DFT results

According to DFT (r2SCAN), Sn2RuTi6 (No. 189) has a calculated band gap of 0.00 eV.
At the hybrid DFT (HSE06) level, C13H15FN2O3 (No. 2) shows a calculated band gap of 3.46 eV.
At the hybrid DFT (HSE06) level, Ru4Bi3SrO14 (No. 5) shows a calculated band gap of 0.00 eV.
At the hybrid DFT (HSE06) level, RuSr2LiN4 (No. 11) shows a calculated band gap of 0.91 eV.
At the hybrid DFT (HSE06) level, Pm2Pb2O7 (No. 227) (remark: 4f levels left out) shows a calculated band gap of 2.22 eV.
According to hybrid DFT (HSE06), LiTl2MoCl6 (R-3m) has a calculated band gap of 3.40 eV.
According to DFT (r2SCAN), Pd2NiSb4 (No. 12) has a calculated band gap of 0.00 eV.
According to hybrid DFT (HSE06), beta-Mn2V2O7 (C2/m) has a calculated band gap of 2.18 eV. Experimentally, it has a band gap of 1.75 eV (beta, monoclinic thortveitite-like, powder, UV-vis diffuse reflectance).